r2SCAN gives skutterudite IrAs₃ a mean Bader basin volume V_Bader of Ir of 19.4 Å^3 and a mean Bader basin volume V_Bader of As of 19.1 Å^3.
r²SCAN+U gives In₂AlCrO₆ [No. 146] a modulus of rigidity of 101 GPa, a Young's modulus E of 258 GPa, a Poisson's coefficient ν of 0.28, a ρ of 6.34 g/cc, a bulk modulus B of 189 GPa and an elastic anisotropy index Aᵁ of 0.21.
r2SCAN gives CaBi₇Ti₆O₂₄ [No. 1] a per-atom electron population of the occupied O(2p) states of 4.9 and a centroid of the occupied O 2p PDOS (E_VBM = 0) of -2.80 eV.
r2SCAN predicts that YSc₂Al [No. 71] has a single-crystal elastic constant C44 of 25.5 GPa, a single-crystal elastic constant C55 of 58.7 GPa and a single-crystal elastic constant C66 of 61.3 GPa.
HSE06 predicts that In₂Se₃ [No. 164] has a calculated min. direct gap of 1.16 eV and a bandgap calculated with spin–orbit coupling (SOC) of 0.61 eV. In experiments on In2Se3 (alpha (3R), rhombohedral layered, R3m), the band gap is 1.25 eV (300 K, scanning tunnelling spectroscopy). In experiments on In2Se3 (phase not stated), the smallest direct gap is 1.42 eV (direct).
r2SCAN gives NbRhIrCu [No. 216] a per-atom electron population of the occupied Nb(4d) states of 4.1, a centre of gravity of the occupied Nb 4d states with respect to the Fermi energy of -3.81 eV, a per-atom electron population of the occupied Rh(4d) states of 8.3, a centre of gravity of the occupied Rh 4d states with respect to the Fermi energy of -3.28 eV, a per-atom electron population of the occupied Ir(5d) states of 8.0 and a centre of gravity of the occupied Ir 5d states with respect to the Fermi energy of -3.56 eV.
r2SCAN predicts that Sc2Rh2Zn [C2/c] has a σ_abs/V for a small spherical nanoparticle in water at λ = 400–700 nm of 12 μm²/μm³ and a σ_abs/V for a small spherical nanoparticle in water at λ = 700–1350 nm of 5.6 μm²/μm³.
r2SCAN gives Na₂TmSbS₄ [No. 10] an atomic volume of 22 Å^3/atom.
r2SCAN gives ScPd3Al2 [P4/mmm] an incompressibility of 149 GPa.
HSE06 gives AgBi₅Nb₄O₁₈ [No. 8] a calculated bandgap of 3.6 eV.
r2SCAN predicts that Ca₂Pt₂Ga₃Sn [No. 8] has a free-carrier plasma energy without interband screening of 4.61 eV, a minimum unscreened plasma energy over polarizations of 3.94 eV, a lowest volume plasmon energy E_p of 13.33 eV, a −ε_1/ε_2 at 633 nm of 0.09, a solar absorptance of an opaque sample of 41 % and a visible light transmittance of a 10 nm film of 29 %.
r2SCAN gives Pd₈Cu₃ [No. 12] a per-atom electron population of the occupied Pd(4d) states of 9.3, a centre of gravity of the occupied Pd 4d states with respect to the Fermi energy of -2.61 eV, a per-atom electron population of the occupied Cu(3d) states of 9.8 and a centre of gravity of the occupied Cu 3d states with respect to the Fermi energy of -2.00 eV.